Simulation summary

| formula | space group | case | method | remark | result | experiment |
|---|---|---|---|---|---|---|
| CdMnSn | P4/nmm | - | DFT-r2SCAN | not the ground state | net spin moment 0.00 μB per atom | - |
| Nb2Co3Zn2 | R-3m | spins alternating (10-10) planes | DFT-PBEsol | - | mass per unit volume 8.573 g/cm3; avg. NN distance r_NN 2.435 angstrom | - |
| MnCoPt6Ni | Fmm2 | - | DFT-HSE06 | - | calculated bandgap 0.00 eV | - |
| Rb2SrF2I2 | I4/mmm | - | DFT-HSE06 | - | calculated minimum direct band gap 5.130 eV | - |
| Au2Pb | Fm-3m | - | DFT-r2SCAN | doubtful | ΔH_f 0.19 eV atom⁻¹ | Au2Pb (Fd-3m): formation enthalpy -9.29 kJ/mol (at 298 K, by solution calorimetry in liquid lead) |
| Fe2Co3 | P3m1 | under uniaxial strain of -1% in the [0001] direction | DFT-r2SCAN | - | average volume per atom 11.2 Å³/atom | - |
| Ru4CuAl5 | P4/mmm | - | MACE-MPA-0 (machine-learned potential) | - | bulk modulus 171 GPa | - |
| AlSe2 | P63/mmc | - | PBEsol+D3(BJ) | - | calculated bandgap 0.00 eV | - |
| Mo2As2P | Cm | - | HISS | - | calculated bandgap 0.00 eV | - |
| V3W2 | R-3m | - | DFT-PBEsol | - | DOS within ~0.2 eV of E_F 1.059 states/eV per atom | - |
| LiYbAg2P2 | P-3m1 | - | DFT-PBEsol | - | DOS within ~0.2 eV of E_F 1.042 states/eV per atom; Hill shear modulus 35.39 GPa; Young's modulus E in the Hill approximation 92.83 GPa; c11 166.2 GPa; c12 67.15 GPa; c13 43.58 GPa | - |
| Sr2Co2CP2 | C2/m | - | MS-B86bl | - | calculated bandgap 0.00 eV | - |
| C10H10Cl6IN2P | C2/m | - | HSE06+D3(BJ) | doubtful: it includes the strain energy of another functional's geometry | ΔH_f -0.21 eV atom⁻¹ | - |
| Sr2TeSeV4O16 | C2/m | under uniaxial strain of +1% in the [100] direction | MACE-MPA-0+D3(BJ) (machine-learned potential) | - | average volume per atom 15.5 Å³/atom | - |
| Sc3TiSn2N2 | P3m1 | - | DFT-HSE06 | - | calculated bandgap 0.00 eV | - |
| 2H-MoTe2 | P63/mmc | +1.5% biaxial strain in the (11-20) plane, other dimensions held | HISS | - | calculated bandgap 1.29 eV | unstrained MoTe2 (2H hexagonal, P63/mmc): band gap 0.83 eV |